- claudetite (arsenious oxide), structure from r2SCAN with the rVV10 vdW correction: CAM-B3LYP calculated minimum direct band gap 8.32 eV; vs experiment: band gap 4.0 eV (monoclinic)
- Cu3Mg(OH)6Cl2 (P-3m1): rVV10 E_f -1.16 eV per atom
- eulytine-type bismuth orthogermanate: RPBE C33 78.8 GPa, C44 34.7 GPa, C66 34.7 GPa; vs experiment: C44 43.6 GPa (single crystal, 298 K)
- spinel cadmium thioindate: PBE0 calculated minimum direct band gap 3.04 eV; vs experiment: smallest direct gap 2.62 eV (spinel, 300 K, allowed transition, optical)
- SnF4 (stannic fluoride) (#139): HSE06 lattice parameter along the a axis 4.093 Å, cell parameter along the c axis 8.372 Å; vs experiment: a = 4.05, c = 7.93 Å (diffraction)
- Bi2I4O13 (#19): LDA E_f -0.89 eV per atom
- orthorhombic iron ditelluride: r2SCAN+D3 E_f -0.11 eV per atom; vs experiment: formation enthalpy -17.3 kcal/mol (ε, 298 K)
- spinel zinc manganese oxide: PBE+U (remark: in its own antiferromagnetic order) net spin moment 0.00 Bohr magnetons per atom